Calculated properties

LDA gives a sheet of PbCdTe2 (R3m) (3 layers) (remark: doubtful) an ionization energy of 4.8 eV.
When ZnO (P63mc) is measured, the band gap is 3.37 eV (powder, 10 K, photoluminescence). LDA (VWN) gives rocksalt ZnO a calculated widest gap near the Fermi level of 0.816 eV and a calculated gap between filled and empty levels of 0.816 eV.
Experiment gives the (110) surface of InP (F-43m) an electron affinity of 4.38 eV (single crystal, (110) face, photoelectric threshold minus gap). PBEsol predicts that the (1 1 0) face of ZB InP (18.7 Å film) has an electron affinity of 4.2 eV.
PBEsol predicts that the (1 0 0) face of PtNiAl2 (#139) (10.4 Å film) has a work function of 4.8 eV.
PBEsol gives a (111)-oriented film of CaCd3 (about 13 Å thick, with Bi for the outermost Ca) a mean distance to the nearest neighbour of 3.077 Å, a height between the outermost atoms of 10.58 Å and a distance from a replaced site to the nearest atom of the rest of the film of 3.071 Å.
PW91 predicts that ordered Mg2Ge0.5Si0.5O4 (#156) (remark: doubtful: it includes the strain energy of another functional's geometry) has an energy of formation of -2.5 eV/atom.
LDA gives a neutral O vacancy in hafnon (HfSiO4) (36-atom cell, from the pure elements) (remark: doubtful: it includes the strain energy of another functional's geometry) a defect formation energy of 6.5 eV.
LDA predicts that Heusler Ru2TiSn (remark: doubtful) has a density of states within about 0.2 eV of the Fermi level of 0.176 states/eV per atom.
PET-OMat-S+D3(BJ) (machine-learned potential) gives a two-dimensional crystal of ordered In0.75Ga0.25Te0.5Se0.5 (#8) (1 layer) a cleavage energy of 0.3 J/m2.
r2SCAN gives a (110)-oriented film of GaAs (about 8 Å thick, with Sb for the outermost As) an ionization energy of 4.7 eV.
PET-OMat-S (machine-learned potential) predicts that Al5GaN4AsP (#143) has a shear modulus (Hill average) of 72.38 GPa, a Young's modulus (Hill average) of 181.9 GPa, a highest zone-centre vibration of the computed cell of 715.1 cm⁻¹, an energy of mixing from Al5GaN4As2 and Al5GaN4P2 in the P31m structure of -0.360 meV/atom, a Poisson's ratio (Hill average) of 0.257 and a Vickers hardness (empirical estimate) of 10.93 GPa.
PBE predicts that a neutral Co vacancy in CaF2-type CoSi2 (24-atom cell) has a mean outward shift of the defect site's first shell of neighbours of -0.023 Å and a largest shift of a host atom of 0.023 Å.